rhombohedral zinc metatitanate (ZnTiO3) (space group R-3) | PBEsol | average volume per atom 10.3 Å^3/atom
tetragonal AlCuIr2 (space group P4/mmm) | r2SCAN | θ_D from the mean sound velocity 383.6 K
rhombohedral TlKI2 (space group R-3m), at 4 GPa | GLLB-SC | effective mass of electrons 0.41 m_e
LiHfCoGe (space group F-43m) | PBEsol | C44 106.0 GPa | isotropic Poisson ratio (VRH) 0.250 | polycrystalline P-wave velocity 5.175 km s⁻¹ | transverse acoustic velocity v_T in polycrystalline form 2.988 km s⁻¹ | θ_D from the mean sound velocity 418.9 K
monoclinic ZrAl2BaO6 (space group P2_1/c), at 2.5 GPa | HSE06@PBE | calculated band gap 5.80 eV
NaAlSe2 (space group I-42d), +0.8% uniaxial strain along [110] | HSE06 | cell parameter a 6.587 Å | unit-cell edge length c 9.751 Å | crystal density 3.264 g/cc | mean nearest-neighbour distance 2.519 Å | minimum first-shell distance around Na 2.903 Å | longest center-to-vertex distance in the Na coordination polyhedron 2.908 Å
tetragonal TlHBr2 (space group I4/mcm) | LDA | harmonic mean of the directional hole effective masses 0.630 m_e
NaGdRuH6 (space group F-43m) | DD-RSH-CAM | total magnetic moment per atom 0.78 Bohr magnetons per atom
hexagonal CdPb4Te5 (space group P-6m2) | HSEsol | calculated band gap 0.37 eV
ZrPtS4 (space group P2/m) | r²SCAN+D3(BJ) | calculated smallest direct gap 1.123 eV
orthorhombic thiocyanogen (C2N2S2) (space group P2_12_12_1), on the lattice of C2N2Se2 | rev-vdW-DF2 | mean nearest-neighbour distance 1.343 Å | average S-site bond length (first coordination sphere) 1.687 Å
monoclinic gallium niobate (GaNbO4) (space group C2/m) | PBEsol (remark: doubtful) | harmonic mean of the directional hole effective masses 2.394 m_e
In5GaP3Sb3 (space group P3m1) | r2SCAN | cell parameter a 4.351 Å | unit-cell edge length c 21.42 Å | crystal density 5.211 g/cc | mean nearest-neighbour distance 2.582 Å
orthorhombic phosphorus trifluoride (PF3) (space group Ama2) | r2SCAN | calculated band gap 6.22 eV
cubic silicon tetrachloride (SiCl4) (space group I-43m) | r²SCAN+D3(BJ) | calculated smallest direct gap 6.511 eV
HfZr4C4As (space group I4/mmm) | SCAN (remark: doubtful: it includes the strain energy of another functional's geometry) | formation enthalpy -0.89 eV per atom
orthorhombic Al4CuRu3 (space group Pmmm) | AM05 | average volume per atom 13.1 Å^3/atom
tetragonal CuMnTi4 (space group P4/mmm) | LDA | DOS near E_F (about ±0.2 eV) 1.346 states/eV per atom
YAuCu4 (space group F-43m) | PBEsol | crystal density 10.38 g/cc | mean nearest-neighbour distance 2.612 Å | cell parameter a 7.018 Å | average distance from the Y site to its 16 nearest neighbors 2.943 Å
orthorhombic W5Ti7 (space group Cmmm), +3% biaxial strain in the (001) plane | r2SCAN | average volume per atom 16.9 Å^3/atom
tetragonal Mo4Ti3 (space group I4/mmm), -0.8% biaxial strain in the (001) plane | EAM (force field) | elastic strain energy 1.816 meV per atom | average in-plane stress (tensile positive) -2.233 GPa
orthorhombic TiZr2Ge6 (space group C222) | WC | DOS near E_F (about ±0.2 eV) 0.456 states/eV per atom
MnCo2Pt9 (space group P4/mmm) | PBEsol | DOS near E_F (about ±0.4 eV) 1.173 states/eV per atom | spin polarization around the Fermi energy -29.97 % | G_VRH 105.8 GPa | isotropic Young's modulus in the Voigt–Reuss–Hill (VRH) scheme 279.4 GPa | C11 360.2 GPa | C12 207.3 GPa
Ba2Na2Te2Se (space group C2/m) | PBEsol | average volume per atom 36.5 Å^3/atom
monoclinic VBaAs2O8 (space group C2/m), at 10 GPa | PBEsol | calculated band gap 0.00 eV
La3Ni2Sn7 (space group Cmmm), -0.8% uniaxial strain along [010] | SevenNet-0 (machine-learned potential) | average volume per atom 25.0 Å^3/atom
hexagonal Co5Y (space group P6/mmm) | PBEsol | total magnetic moment per atom 1.14 Bohr magnetons per atom; vs expt.: saturation moment per atom = 1.402 μB (CaCu5 type hexagonal, single crystal, 4 K, SQUID magnetometry)
rhombohedral C6H18B3Cl6N3Si3 (space group R3c) | r²SCAN+D3(BJ) | formation enthalpy -0.65 eV per atom
orthorhombic sodium oxide (Na2O) (space group Pnma) | optB88-vdW | calculated smallest direct gap 1.944 eV
molybdenum trioxide-II, -3% uniaxial strain along [100] | r²SCAN+rVV10 | elastic strain energy 6.570 meV per atom | uniaxial stress (tension positive) -5.770 GPa
tetragonal CaLiBN2 (space group I-4m2) | r²SCAN+rVV10 | effective mass of electrons 0.53 m_e
Ru2Al3 (space group I4/mmm), -0.75% uniaxial strain along [100] | r2SCAN | elastic strain energy 0.744 meV per atom | uniaxial stress (tension positive) -2.269 GPa